rev-vdW-DF2 run on GeBi2Te4 (space group No. 166), 1.5 GPa finished: calculated smallest valence-to-conduction band gap at the same k-point = 0.425 eV [experimental value: GeBi2Te4 (R-3m) at ambient pressure: band gap 0.18 eV]
optPBE-vdW run on Pb2SrCs2Se4 (space group No. 12), under biaxial strain of -1.5% in the (001) plane, other dimensions fixed finished: calculated smallest valence-to-conduction band gap at the same k-point = 1.175 eV
DFT-HSE06 run on MoBa3O6 (space group No. 12), +1.5% (001) biaxial strain finished: calculated smallest valence-to-conduction band gap at the same k-point = 3.727 eV, strain energy Es = 2.505 meV per atom, average in-plane stress (σxx + σyy)/2 (tensile > 0) = 1.585 GPa
DFT-HSE06 run on SnPb2CaTe4 (space group No. 10) finished: calculated smallest valence-to-conduction band gap at the same k-point = 0.915 eV
evGW@r2SCAN run on AsSO3F (space group No. 11) finished: calculated smallest valence-to-conduction band gap at the same k-point = 7.471 eV
HSE12s run on IrBa2H5 (space group No. 107) finished: calculated smallest valence-to-conduction band gap at the same k-point = 0.684 eV
DFT-HSE06 run on ScBaGeF (space group No. 129), +1% (110) biaxial strain finished: calculated smallest valence-to-conduction band gap at the same k-point = 1.409 eV
DFT-HSE06 run on SnIn2Se4 (space group No. 12) finished: calculated smallest valence-to-conduction band gap at the same k-point = 1.025 eV
B3PW91 run on AlIn3Sb3As (space group No. 8), ε_[100] = -1.5%, uniaxial finished: calculated smallest valence-to-conduction band gap at the same k-point = 0.897 eV
DFT-HSE06 run on Ga2InN3 (space group No. 44), -1% (100) biaxial strain finished: calculated smallest valence-to-conduction band gap at the same k-point = 2.020 eV
r2SCAN+rVV10 run on HfTeH2 (space group No. 166) finished: calculated smallest valence-to-conduction band gap at the same k-point = 0.639 eV
DFT-r2SCAN run on Al2BP2As (space group No. 119), ε_[100] = +1%, uniaxial finished: calculated smallest valence-to-conduction band gap at the same k-point = 1.050 eV
DFT-HSE06 run on Na2RbH3 (space group No. 71), ε_[001] = +0.75%, uniaxial finished: calculated smallest valence-to-conduction band gap at the same k-point = 4.149 eV, strain energy Es = 0.098 meV per atom, uniaxial stress σ (positive in tension) = 0.227 GPa
DFT-PBEsol run on NbAg3Se2Te2 (space group No. 35) finished: calculated smallest valence-to-conduction band gap at the same k-point = 1.526 eV
DFT-r2SCAN run on MgCd3SeTe3 (space group P3m1), -0.75% uniaxial strain along [11-20] finished: calculated smallest valence-to-conduction band gap at the same k-point = 1.012 eV
DFT (LDA) run on AlSiTe3 (space group No. 12), +1% (001) biaxial strain finished: calculated smallest valence-to-conduction band gap at the same k-point = 1.104 eV
DFT-HSE06 run on Zn2HgSeTe2 (space group Cm) finished: calculated smallest valence-to-conduction band gap at the same k-point = 1.101 eV
DSH run on ZrMgNa2S4 (space group No. 10) finished: calculated smallest valence-to-conduction band gap at the same k-point = 2.611 eV
vdW-DF2 run on Mg2Al2Te4Se (space group P-3m1), +0.5% uniaxial strain along [1-100] finished: calculated smallest valence-to-conduction band gap at the same k-point = 0.530 eV
HISS+SOC run on HgCuAuSiS4 (space group No. 82) finished: calculated smallest valence-to-conduction band gap at the same k-point = 1.707 eV
HISS+SOC run on cubic antiperovskite Sr3SiO finished: calculated smallest valence-to-conduction band gap at the same k-point = 0.417 eV, harmonic mean of the directional hole effective masses = 0.090 m_0 [experimental value: Sr3SiO (Pnma): band gap 0.84 eV (powder, diffuse reflectance)]
TPSSh run on Cd6Te5Se (space group No. 8), +2.25% (010) biaxial strain finished: calculated smallest valence-to-conduction band gap at the same k-point = 1.066 eV
DFT-HSE06 run on RhMgAgH6 (space group No. 216) finished: calculated smallest valence-to-conduction band gap at the same k-point = 4.445 eV
optB86b-vdW run on Ca2Ge (space group Fm-3m) finished: calculated smallest valence-to-conduction band gap at the same k-point = 0.528 eV